{"formula": "orthorhombic calcium nickel silicide Ca2Ni3Si2", "sg": "Pmma, no. 51", "xc": "DFT (r2SCAN)", "atomic volume [Å^3/atom]": 17}
{"formula": "orthorhombic Ca-Rh compound CaRh", "sg": "Cmcm, no. 63", "xc": "DFT (r2SCAN)", "lowest E_f (antisite pair) [eV]": 1.44}
{"formula": "hexagonal Sr-Pd compound SrPd5(21-30) slab", "sg": "P6/mmm, no. 191", "xc": "DFT (LDA)", "E_vac − E_F [eV]": 4.2}
{"formula": "hexagonal Pa-Sc compound PaSc3", "sg": "P63/mmc, no. 194", "case": "NM calculation", "xc": "DFT (r2SCAN)", "theoretical band gap [eV]": 0.0}
{"formula": "tetragonal Cu3SbTe4", "sg": "I-42m, no. 121", "xc": "hybrid DFT (HSE06)", "atomic volume [Å^3/atom]": 28}
{"formula": "CdZn4O5", "sg": "I-4m2", "case": "(100) surface", "xc": "DFT (r2SCAN)", "E_surf [J m⁻²]": 1.1}
{"formula": "Ca7ZnHf12O32", "sg": "Cm", "xc": "DFT (r2SCAN)", "net magnetic moment μ [μ_B/atom]": 0.0}
{"formula": "hexagonal La-Pb compound La5Pb3", "sg": "P63/mcm, no. 193", "xc": "DFT (LDA)", "ΔE_f [eV per atom]": -0.6, "experiment": "formation enthalpy = -577 kJ/mol (300 K, direct isoperibol calorimetry)"}
{"formula": "cubic C2N2", "sg": "Pa-3, no. 205", "xc": "r2SCAN+rVV10", "energy separation to the next conduction band at the CBM [eV]": 0.00, "minimum splitting between the top two valence bands near the VBM [eV]": 0.00, "m_h* along the lightest direction [m_0]": 5.26, "maximum eigenvalue of the hole effective-mass tensor [m_0]": 5.26, "abs(E_v↑ − E_v↓) [eV]": 0.00, "splitting between the top two valence bands at the VBM [eV]": 0.00}
{"formula": "trigonal Ti-Mo-Ir compound Ti3MoIr2(10-12) slab", "sg": "P-3m1, no. 164", "xc": "DFT (r2SCAN)", "E_surf [J m⁻²]": 3.1}
{"formula": "tetragonal barium hafnium nitride BaHfN2", "sg": "P4/nmm, no. 129", "xc": "r2SCAN+rVV10", "net magnetic moment μ [μ_B/atom]": 0.0}
{"formula": "Hf7N8", "sg": "P-1", "case": "(11-2) surface", "xc": "DFT (r2SCAN)", "E_vac − E_F [eV]": 2.2}
{"formula": "triclinic VS2Cl2", "sg": "P-1, no. 2", "xc": "r2SCAN+D4", "ρ [g/cc]": 2.92, "ΔE vs. competing phases [meV atom⁻¹]": 46}
{"formula": "B33 HfPt(110) slab", "xc": "r2SCAN+rVV10", "E_vac − E_F [eV]": 4.5}
{"formula": "scheelite ScVO4", "case": "start: r²SCAN", "xc": "G0W0@r2SCAN", "G0W0-corrected r2SCAN minimum direct band gap [eV]": 4.11, "G₀W₀/r²SCAN gap difference E_g(direct) − E_g(fundamental) [eV]": 0.00, "experiment": "ScVO4 (I41/amd): optical gap = 3.49 eV (77 K, lowest band of the luminescence excitation spectrum)"}
{"formula": "orthorhombic tin telluride Sn2Te3(102) slab", "sg": "Pnma, no. 62", "xc": "r2SCAN+rVV10", "E_vac − E_F [eV]": 5.0}